Compound	Space group	System	Method	Remark	Result	measured
HfSiC2	R3m	-	PET-OMAD-S (machine-learned potential)	without LO-TO splitting	top optical phonon 771 cm-1	-
InGaSeTe	R3m, no. 160	-	MACE-MPA-0+D3(BJ) (machine-learned potential)	-	bulk modulus 27 GPa	-
InAlAsBi	P3m1, no. 156	Ga replacing Al (GaAl), 1 in 9	PBE	-	lattice constant a 4.455 Å; lattice constant c 7.308 Å; mean distance from the doped site to its 4 nearest neighbours 2.694 Å; change in volume per atom 0.045 %	-
brucite MgH2O2	-	sheet, 2 layers	rev-vdW-DF2	-	calculated band gap 3.08 eV	-
(010) ordered Sn0.5Si0.5O2 surface	P2_1/c, no. 14	9.1 Å film	PBEsol	-	surface energy 1.13 J/m2	-
(110) BaSrF2Cl2 surface	Imma, no. 74	8.6 Å film	HSE06@PBE	-	ionization energy 7.53 eV	-
ordered CdS0.5Se0.5	P-4m2, no. 115	neutral vacancy on the S sublattice (VS), under +3% of biaxial strain in the (001) plane, 32-atom cell	PW91	-	calculated widest gap near the Fermi level 1.406 eV; calculated gap between filled and empty levels 1.406 eV	-
LaTiSi2	Pmc2_1, no. 26	Nb replacing Ti (NbTi), 25% Nb	RPBE	-	density of states within about 0.4 eV of the Fermi level 0.747 states/eV per atom	-
InGaAl2As2Sb2	Pm	-	r2SCAN	-	longitudinal speed of sound in a polycrystal 4.576 km/s; transverse speed of sound in a polycrystal 2.590 km/s; elastic Debye temperature 284.2 K	-
Ta2NbAl9	C2/m, no. 12	-	SevenNet-0 (machine-learned potential)	-	volume 16.0 Å³/atom	-
ferroelectric LiTaO3	R3c, no. 161	-	PBE	-	volume 10.8 Å³/atom	volume 10.57 Å³/atom (293 K, diffraction)
(100) PbSbO2Br surface	I4mm, no. 107	7.9 Å film	HSE06	-	calculated smallest direct gap 2.783 eV	bulk PbSbO2Br (alloy, I4/mmm): band gap 2.67 eV (UV/Vis diffuse reflectance)
(100) Al3B2P5 surface	Imm2, no. 44	3.6 Å film	PBE	-	mean distance to the nearest neighbour 2.060 Å; distance between the film's outermost nuclei 2.931 Å; shortest distance between two atoms 1.874 Å	-
willemite-II Si3N4	-	-	r2SCAN+D3(BJ)	-	mean electronic relative permittivity 4.386	Si3N4 (amorphous): electronic permittivity 4.2
NaLaHfSnO6	I-4, no. 82	-	r2SCAN	doubtful	hole mass (harmonic mean over directions) 1.758 m_e	-
MgZn5O6	Cm	-	PBE	-	volume 12.3 Å³/atom	-